Calculated properties

CsMgF3 (Pm-3m, cubic), +1.5% [111] uniaxial strain; PBEsol; calculated smallest direct gap 6.776 eV
PtWSe4 (P2/m, monoclinic), at 2 gigapascals; rev-vdW-DF2; volume 21 Å³ per atom
VW2MoS8 (P3m1, trigonal), at 0.5 gigapascals; PBE+D3(BJ); lattice constant a 3.145 Å; lattice constant c 23.77 Å; density 6.289 g/cm³; mean distance to the nearest neighbour 2.386 Å; shortest distance from S to its first shell of neighbours 2.341 Å; longest distance from S to its first shell of neighbours 2.405 Å
NiSnBi2O8 (C2/m); rSCAN (remark: doubtful: a missing or small moment may come from starting with too little spin, or none); density of states within about 0.4 eV of the Fermi level 0.394 states/eV per atom
InGaSe2, two-dimensional crystal; HSE06@PBE (remark: doubtful); ionization potential 6.5 eV
orthorhombic KNbO3; GW (G0W0 from PBEsol); calculated band gap 3.3 eV
CuFeSeTe (Pmm2, orthorhombic), cell parameters taken from MnFeSeTe; rev-vdW-DF2; mean distance to the nearest neighbour 2.447 Å; mean distance from the Cu site to its 8 nearest neighbours 2.518 Å
SbI3, two-dimensional crystal, -0.8% in-plane biaxial strain; r2SCAN; electron affinity 3.9 eV
CsCdI2Br (Pmmm, orthorhombic), -1.2% [010] uniaxial strain; PBEsol; lattice constant a 4.346 Å; lattice constant b 5.395 Å; lattice constant c 7.991 Å; density 5.131 g/cm³; mean distance to the nearest neighbour 3.071 Å; shortest distance from Cs to its first shell of neighbours 3.967 Å
CuO (P42/mmc), +0.5% biaxial strain in the (001) plane; r2SCAN; density of states within about 0.2 eV of the Fermi level 0.541 states/eV per atom; mean Fermi velocity 3.037 10⁵ m/s
SrRu2HfO6 (Fm-3m, cubic); TPSS; density of states within about 0.2 eV of the Fermi level 0.642 states/eV per atom; spin polarisation near the Fermi level -70.45 %; largest spin moment on one atom 0.653 μB
rock-salt GaP (Fm-3m); PBE; density of states within about 0.2 eV of the Fermi level 0.554 states/eV per atom; mean Fermi velocity 8.047 10⁵ m/s; shear modulus (Hill average) 31.12 GPa; Young's modulus (Hill average) 83.50 GPa; energy relative to the zinc blende structure 409.7 meV/atom; Poisson's ratio (Hill average) 0.342 [experiment: GaP (F-43m): shear modulus = 56 GPa (polycrystal, 298 K), Young's modulus = 140 GPa; GaP (zincblende, F-43m): Poisson's ratio = 0.307]
GaAl3O6 (R3, rhombohedral), (0001) biaxial strain, ε = +0.75%; MACE-MPA-0 (machine-learned potential); energy relative to the unstrained cell 1.611 meV/atom; mean in-plane stress, positive in tension 3.772 GPa
Cd4TeS3 (P-43m), +2.4% uniaxial strain along [111]; PET-MAD-S 1.6+D3(BJ) (machine-learned potential) (remark: without LO-TO splitting); top optical phonon 272 cm⁻¹
LaBiSc2O6 (R32, rhombohedral), cell parameters taken from LaBiAl2O6; PBE; calculated band gap 2.2 eV
Mg2HgSeTe2 (I-4m2, tetragonal), (001) biaxial strain, ε = +2.4%; PET-MAD-S 1.6 (machine-learned potential); volume 32 Å³ per atom
Ge3Si3N8 (Pm, monoclinic); PBEsol; calculated smallest direct gap 3.345 eV
Al3NbC4 (Cmmm, orthorhombic); r2SCAN; density of states within about 0.2 eV of the Fermi level 0.493 states/eV per atom
AlB3N4 (P-4m2, tetragonal), (110) biaxial strain, ε = -3%; PET-OMat-S (machine-learned potential); energy relative to the unstrained cell 27.42 meV/atom; mean in-plane stress, positive in tension -21.63 GPa
Na3AgO (Pm-3m), -2.4% biaxial strain in the (001) plane; LDA; energy relative to the unstrained cell 6.019 meV/atom; mean in-plane stress, positive in tension -2.253 GPa
Ge7Sn (P3m1, trigonal), +3% biaxial strain in (0001), no Poisson relaxation; PBE; energy relative to the unstrained cell 18.06 meV/atom; mean in-plane stress, positive in tension 3.644 GPa
Si2CGe (Pmm2, orthorhombic), shear strain of +6.75% between the [100] and [001] directions; PET-MAD-S 1.6 (machine-learned potential); energy relative to the unstrained cell 23.14 meV/atom; shear stress 7.015 GPa
RuCo2NiSi8 (R3m, rhombohedral), -1.5% [11-20] uniaxial strain; SevenNet-0 (machine-learned potential); volume 14 Å³ per atom
Cu3In2AlO6 (P-3m1, trigonal), +1% biaxial strain in (10-10), no Poisson relaxation; PBEsol; calculated smallest direct gap 0.863 eV
AlB2N2Sb (Cm, monoclinic); PBEsol; lattice constant a 8.621 Å; lattice constant b 2.619 Å; lattice constant c 8.278 Å; density 3.715 g/cm³; mean distance to the nearest neighbour 1.677 Å; β of the conventional cell 108.4 °
Al8Se5S3 (Pm, monoclinic), (001) biaxial strain, ε = +0.8%; PBE+D3(BJ); volume 24 Å³ per atom
GeSc2Te4 (I-4m2, tetragonal), (001) biaxial strain, ε = +0.8%; MACE-MPA-0 (machine-learned potential); energy relative to the unstrained cell 1.278 meV/atom; mean in-plane stress, positive in tension 0.844 GPa
CSi5 (C2/m, monoclinic); LDA; energy of formation 0.3 eV per atom
Mn3IrN (Pm-3m); PBE (remark: doubtful); volume 11 Å³ per atom [experiment: volume = 11.98 Å³/atom (diffraction)]
SnSi3Ge4 (Pm); HSE06 (remark: doubtful: the step to a band edge, which was taken from another method's bands, may not hold here); calculated band gap 0.3 eV
Ruddlesden–Popper Ca3Mn2O7 (Cmc2_1, orthorhombic), +1.5% [001] uniaxial strain; PBEsol (remark: doubtful); hole mass (harmonic mean over directions) 4.643 m_e
Sn2SeTe (P4/mmm, tetragonal), (100) biaxial strain, ε = +1.5%; r²SCAN+rVV10; energy relative to the unstrained cell 3.912 meV/atom; mean in-plane stress, positive in tension 1.429 GPa